Calculated properties

In the lab, unstrained In2O3 (cubic bixbyite, Ia-3) shows a highest zone-centre phonon of 636.2 cm⁻¹ (single crystal, 10 K, Raman spectroscopy). We ran DFT (PBEsol) on bixbyite In2O3 (Ia-3) (+1.5% biaxial strain in the (111) plane) (remark: without LO-TO splitting) and found that its ω_max(Γ) is 596 cm⁻¹.
We ran DFT (PBEsol) on NaLuO2 (P6_3/mmc) (under uniaxial strain of +1% in the [1-100] direction) (remark: without LO-TO splitting) and found that its ω_max(Γ) is 501 cm⁻¹.
We ran rev-vdW-DF2 on ZnAg3 (Pm-3m) (remark: without LO-TO splitting) and found that its ω_max(Γ) is 168 cm⁻¹.
When InGa2Sb3 (I-4m2) is calculated with DFT (PBEsol) (remark: without LO-TO splitting), the ω_max(Γ) is 210 cm⁻¹.
When ordered NaTa0.75Nb0.25O3 (Im-3m) is calculated with DFT (PBEsol) (remark: without LO-TO splitting), the ω_max(Γ) is 933 cm⁻¹.
When HgZn2S3 (C2) is calculated with DFT (PBEsol) (remark: without LO-TO splitting), the ω_max(Γ) is 352 cm⁻¹.
When Ga3AlN3Sb (Cm) is calculated with DFT (PBEsol) (remark: without LO-TO splitting), the ω_max(Γ) is 601 cm⁻¹.
When NaNiCl3 (R-3) is calculated with DFT (PBEsol) (remark: without LO-TO splitting), the ω_max(Γ) is 271 cm⁻¹.
When HfFe5 (F-43m) (+3.6% uniaxial strain along [110], other dimensions held) is calculated with DFT (PBEsol) (remark: without LO-TO splitting), the ω_max(Γ) is 399 cm⁻¹.
We ran DFT (r2SCAN) on NiAs-type PtSn (P63/mmc) (-0.8% biaxial strain in the (11-20) plane) (remark: without LO-TO splitting) and found that its ω_max(Γ) is 195 cm⁻¹.
We ran DFT (PBEsol) on ordered Mg0.75Cd0.25Te (P-43m) (under uniaxial strain of -1% in the [111] direction) (remark: without LO-TO splitting) and found that its ω_max(Γ) is 269 cm⁻¹.
When ordered In0.5Ga0.5As (Cm) (biaxially strained by -0.75% in the (001) plane) is calculated with DFT (r2SCAN) (remark: without LO-TO splitting), the ω_max(Γ) is 251 cm⁻¹.
We ran DFT (PBEsol) on MgZn3Se3Te (Pmm2) (remark: without LO-TO splitting) and found that its ω_max(Γ) is 314 cm⁻¹.
We ran PET-OMat-S (machine-learned potential) on IrCoGeSi (Pmn21) (remark: doubtful: it relaxed to a cell whose proportions differ from the given one's by over 8%; without LO-TO splitting) and found that its ω_max(Γ) is 432 cm⁻¹.
When Hf2TiSe6 (P-3m1) (on the lattice of Hf2TiS6) is calculated with rVV10 (remark: without LO-TO splitting), the ω_max(Γ) is 295 cm⁻¹.
We ran DFT (r2SCAN) on K2AcSbTe4 (P2/m) (remark: without LO-TO splitting) and found that its ω_max(Γ) is 139 cm⁻¹.
When K5H4F (R-3m) is calculated with SevenNet-0 (machine-learned potential) (remark: without LO-TO splitting), the ω_max(Γ) is 683 cm⁻¹.
We ran PET-OMat-S (machine-learned potential) on Rh3CoGa2 (P-3m1) (remark: without LO-TO splitting) and found that its ω_max(Γ) is 216 cm⁻¹.
We ran PET-MAD-S 1.6 (machine-learned potential) on ordered Sn0.1Ge0.3Si0.6 (Imm2) (biaxially strained by -1.5% in the (100) plane) (remark: without LO-TO splitting) and found that its ω_max(Γ) is 503 cm⁻¹.
We ran PET-OMat-S (machine-learned potential) on BaCaPBr (R-3m) (remark: doubtful: it relaxed to a cell whose proportions differ from the given one's by over 8%; without LO-TO splitting) and found that its ω_max(Γ) is 258 cm⁻¹.
We ran WC on Mg3Ca (Pm-3m) (remark: without LO-TO splitting) and found that its ω_max(Γ) is 229 cm⁻¹.
We ran DFT (PBEsol) on ordered K0.5Na0.5PbBr3 (R3) (under uniaxial strain of +0.8% in the [1-100] direction) (remark: without LO-TO splitting) and found that its ω_max(Γ) is 145 cm⁻¹.
When MgZr3 (Cmcm) is calculated with PET-MAD-S 1.6 (machine-learned potential) (remark: without LO-TO splitting), the ω_max(Γ) is 252 cm⁻¹.
When Pb4MgSe4Te (Imm2) (in the Hg4MgSe4Te lattice) is calculated with DFT (PBEsol) (remark: without LO-TO splitting), the ω_max(Γ) is 438 cm⁻¹.
When AgCuZn2 (P6_3/mmc) is calculated with DFT (PBEsol) (remark: without LO-TO splitting), the ω_max(Γ) is 207 cm⁻¹.
When BaY2O4 (Fd-3m) is calculated with PET-OMat-S (machine-learned potential) (remark: without LO-TO splitting), the ω_max(Γ) is 540 cm⁻¹.
When Mg2CaI6 (C2/m) is calculated with PET-OMat-S+D3(BJ) (machine-learned potential) (remark: without LO-TO splitting), the ω_max(Γ) is 249 cm⁻¹.
When AgCuZnSiSe4 (I-4) (biaxially strained by -0.5% in the (100) plane) is calculated with DFT (r2SCAN) (remark: without LO-TO splitting), the ω_max(Γ) is 400 cm⁻¹.
When hcp In (P6_3/mmc) is calculated with DFT (PBEsol) (remark: without LO-TO splitting), the ω_max(Γ) is 123 cm⁻¹.
We ran PET-OMat-S (machine-learned potential) on La2AuGe (Amm2) (remark: without LO-TO splitting) and found that its ω_max(Γ) is 139 cm⁻¹.
When Nb2Ru2CN2 (Imm2) is calculated with PET-MAD-S 1.6 (machine-learned potential) (remark: without LO-TO splitting), the ω_max(Γ) is 616 cm⁻¹.
We ran DFT (r2SCAN) on RuSi (Pnma) (remark: without LO-TO splitting) and found that its ω_max(Γ) is 428 cm⁻¹.